DFT-r2SCAN gives YCd3 in Cmcm (at 2 GPa) a calculated density of 7.418 g/cc, a mean NN distance of 2.979 Å and a mean distance between the Cd site and its first-shell neighbors of 3.120 Å.
MACE-MPA-0 (machine-learned potential) gives Pb2HgZn2Te5 in R3m, no. 160 (remark: without LO-TO splitting) a highest Γ-point phonon frequency of 153 cm⁻¹.
SevenNet-0 (machine-learned potential) predicts that Ti2CuAl4 in R-3m (remark: doubtful: it relaxed to a cell whose proportions differ from the given one's by over 8%) has a formation energy from the elements of -0.2 eV/atom.
WC gives Yb3InC in Pm-3m, no. 221 a theoretical band-gap energy of 0.0 eV.
DFT-PBEsol gives GdGa2 in P6/mmm (+3% uniaxial strain along [1-100], other dimensions held) a near-Fermi-level density of states (DOS, window half-width ≈ 0.2 eV) of 0.531 states/eV per atom, an avg. Fermi velocity vF of 4.857 10⁵ m/s, a DOS spin polarization near EF of -22.99 %, a largest local magnetic moment (spin contribution) of 6.843 Bohr magnetons, an energy difference ΔE with respect to the unstrained lattice of 9.724 meV atom⁻¹ and a tension-positive uniaxial stress of 4.938 GPa.
SG4 predicts that AgAu4AlSn2 in Pmm2, no. 25 (lattice parameters set to AgAu4InSn2 values) has a near-Fermi-level density of states (DOS, window half-width ≈ 0.2 eV) of 0.297 states/eV per atom.
DFT-r2SCAN gives Na3Ag3Sb2 in R-3m, no. 166 a median photon energy of the optical transitions of 2.323 eV.
DFT-HSE06 gives MgHg2ZnTe4 in P-4m2 (+0.5% uniaxial strain along [001]) a me* of 0.08 m0.
DFT-PBEsol predicts that Ba4W2SO7 in C2/m, no. 12 has a volume of 16 Å³/atom.
DFT-r2SCAN gives Y3Co3Ge in Cmcm, no. 63 a bulk modulus K of 98 GPa.
DFT-r2SCAN predicts that Lu3NbO7 in Cmcm, no. 63 (lattice parameters set to La3NbO7 values) (remark: doubtful) has a me* of 1.05 m0.
DFT-r2SCAN predicts that Fe7Co2 in P-3m1 (+1.5% biaxial strain in the (0001) plane) has a magnetic moment per atom of 2.4 Bohr magnetons per atom.
DFT-PBEsol gives HfNiGa in P-62m (-3% biaxial strain in the (0001) plane) a volume of 15 Å³/atom.
DFT-r2SCAN gives FrCrTe2 in R-3m, no. 166 a Voigt–Reuss–Hill shear modulus of 20.82 GPa, a polycrystalline Young's modulus (Hill) of 51.78 GPa, a C11 of 63.79 GPa, a C12 of 15.99 GPa, a C13 of 19.42 GPa and a C33 of 66.00 GPa.
DFT-PBEsol gives Cd3GeS3Te in Amm2, no. 38 ((001) biaxial strain, ε∥ = -4.5%, ε⊥ = 0) (remark: doubtful: two programs disagree under PBEsol) an energy difference ΔE with respect to the unstrained lattice of 39.24 meV atom⁻¹.
DFT-PBEsol predicts that YTaO4 in Cmc21, no. 36 has a volume of 13 Å³/atom. When YTaO4 (P2/c) is measured, the volume is 12.25 Å³/atom (diffraction).